1. CaSnAs2O8 (C2/m): revTPSS (remark: doubtful: it includes the strain energy of another functional's geometry) formation enthalpy -1.68 eV/atom
2. MgY2ScN (P4/mmm): LDA formation enthalpy -0.92 eV/atom
3. KNa2CuO2 (I4/mmm): WC formation enthalpy -1.18 eV/atom
4. La2RhGe (Amm2): HSE formation enthalpy -0.91 eV/atom
5. Mg5ZnO6 (P-6m2): HSE formation enthalpy -2.58 eV/atom
6. Mg3Zn4S7 (R3m): HSE formation enthalpy -1.22 eV/atom
7. InAlNSb (R3m): PET-OMat-S (machine-learned potential) (remark: doubtful: it relaxed to a cell whose proportions differ from the given one's by over 8%) formation enthalpy -0.02 eV/atom
8. CaMg2P2O8 (R-3): r²SCAN formation enthalpy -2.88 eV/atom
9. HfVSe2Te2 (P2/m): r²SCAN+D3(BJ) formation enthalpy -0.93 eV/atom
10. Ca4Au4Bi3As (Imm2): HSE formation enthalpy -0.75 eV/atom
11. Au3Hg2In3Te8 (P-4): LDA (remark: doubtful: it includes the strain energy of another functional's geometry) formation enthalpy -0.14 eV/atom
12. Pd3PtNi4Ge2Si2 (I4mm): GGA-PBEsol formation enthalpy -0.60 eV/atom
13. Ca4GeTe5 (I4/mmm): optB88-vdW (remark: doubtful: it includes the strain energy of another functional's geometry) formation enthalpy -1.45 eV/atom
14. MgZn2Te3 (P3m1): r²SCAN formation enthalpy -0.71 eV/atom
15. Ga3AlP3N (Pmm2): GGA-PBEsol formation enthalpy -0.44 eV/atom
16. rhombohedral moly disulfide: LDA formation enthalpy -1.11 eV/atom; vs measured: MoS2 (P63/mmc): formation enthalpy = -275.7 kJ/mol (298 K)
17. Mo2IrSi3 (P4/mmm): MS2 (remark: doubtful: it includes the strain energy of another functional's geometry) formation enthalpy -0.14 eV/atom
18. CdZn6O7 (R3m): GGA-PBEsol formation enthalpy -1.38 eV/atom
19. Ba4Se3Te (I4/mmm): r²SCAN formation enthalpy -2.30 eV/atom
20. ScNb2Zn6 (P6/mmm): LAK (remark: doubtful: it includes the strain energy of another functional's geometry) formation enthalpy -0.15 eV/atom
21. Ga2AlAs3 (C222_1): LDA formation enthalpy -0.39 eV/atom
22. Nb4S7Se (Cm): rev-vdW-DF2 (remark: doubtful: it includes the strain energy of another functional's geometry) formation enthalpy -1.17 eV/atom
23. Cu2CdSiTeS3 (Cm): r²SCAN formation enthalpy -0.52 eV/atom
24. Cd5SSeTe3 (R3m): GGA-PBEsol formation enthalpy -0.44 eV/atom